First-principles data

compound	space group	case	theory	remark	result	experiment
γ-InSe	-	Pd substituting for In (Pd(In)) (site 2 of 2), 1/14 substitution	rVV10	doubtful: the moment doesn't fit the electron count, so bands are partly filled on this k-mesh	total spin magnetic moment of the cell 0.557 μ_B; largest local magnetic moment (spin contribution) 0.205 μ_B	-
Pt₂Se₃Te	P2₁/m	atomically thin sheet, 1-layer	r2SCAN+D3(BJ)	-	ionization potential (IP) 5.45 eV	-
CuIr₃La₄	Pmm2	neutral Ir vacancy (V(Ir)) (site 2 of 3), 32-atom cell, chemical potentials of the pure elements	r2SCAN	-	defect formation energy 1.09 eV	-
Zn₄Mg	C2/m	Al substituting for Zn (Al(Zn)) (site 1 of 2), 1/24 substitution	HSE06	doubtful	DOS near EF (about ±0.4 eV) 0.271 states/eV per atom	-
Pt₅TiP	P4/mmm	neutral Ti vacancy (V(Ti)), 28-atom cell, chemical potentials of the pure elements	r2SCAN+D3(BJ)-ATM	-	defect formation energy 2.52 eV	-
VEuO₄	-	(001)-oriented film, ~11 Å thick	PBEsol	-	unit cell dimension a 5.075 Å; unit-cell edge length b 5.075 Å; mean nearest-neighbour distance 1.818 Å; thickness between the outermost atoms 10.28 Å	-
RuSrPF (100)	P4/nmm	10.0 Å thick	r2SCAN+SOC	doubtful: it includes the strain energy of another functional's geometry	surface energy σ 1.31 J/m^2	-
In₃MgSr	I-4m2	-	r2SCAN	-	unit cell dimension a 4.696 Å; cell parameter along the c axis 12.68 Å	a = 4.689, c = 12.629 Å (single crystal, single-crystal X-ray diffraction)